With r2SCAN+rVV10, we obtain for tetragonal magnesium telluride in #131 a volume of 32.6 Å³/atom. In experiments on MgTe (P63mc), the volume is 33.00 Å³/atom (diffraction).

With r2SCAN, we obtain for rhombohedral CoMnS2 in #160 a density of 3.79 g/cm³, an energy above competing phases of 21 meV/atom and a cohesive energy of 4.26 eV/atom.

With r2SCAN, we obtain for triclinic KNaNpO3 in #2 (remark: the magnetic order is undecided) a largest atomic moment of 2.63 μB and a magnetisation of 0.37 T.

With PBEsol+DMFT at 600 K, we obtain for hexagonal Fe6In7GaO21 in #176 (double counting: following, kelvin: 600) a magnetic ions' share of the states at the poorer edge of the gap by DMFT, taken as 0 if there is no gap or a wide band sets it of 0.00 %.

With r2SCAN, we obtain for triclinic V12Cu3Ga4AlN4 in #1 a formation energy of -0.72 eV/atom.

With r2SCAN, we obtain for Ti2Mn3Fe in P63/mmc a shear modulus of 90 GPa and a Young's modulus of 216 GPa.

Calculations on LiAlB4C4 in P63mc with HSE06 yield a theoretical least direct gap of 1.92 eV.

With a learned potential, on a structure that the potential relaxed and DFT didn't, we obtain for monoclinic TiMoO4F2 in #11 a volume by a learned potential, on a structure that it relaxed and DFT didn't of 12.09 Å³ per atom, a formation energy by a learned potential, on a structure that it relaxed and DFT didn't of -2.659 eV per atom and an energy above rivals by a learned potential, on a structure that it relaxed and DFT didn't of 36 meV per atom.

Calculations on orthorhombic Ni2NbO5 in #60 with r2SCAN+U yield a formation energy of -1.94 eV/atom.

With r2SCAN, we obtain for monoclinic Si6B7P7H36 in #5 an electronic permittivity by r2SCAN of 1.45.

Calculations on a (100)-oriented monoclinic BiNbReO6 surface in #4 with r2SCAN yield a surface energy of 0.92 J/m2.

With r2SCAN+rVV10, we obtain for cubic NpPd2Sb in #225 a largest atomic moment of 3.57 μB, a magnetisation of 0.00 T, a size of the spin polarisation at Fermi level of 0.00 % and a lead of parallel spins over the best other order of -36 meV per magnetic atom.

Calculations on a (0001)-oriented hexagonal WTc3C2 surface in #187 with r2SCAN yield a surface energy of 3.08 J/m2.

Calculations on orthorhombic nickel rhodite in #74 with r2SCAN+U yield a shear modulus of 51 GPa and a Young's modulus of 141 GPa.

Calculations on cubic Co5Ni3 in #221 with r2SCAN yield a volume of 10.7 Å³/atom.

Calculations on CoHfO3 in Pnma with r2SCAN+U yield a density of 8.25 g/cm³ and an energy above competing phases of 18 meV/atom.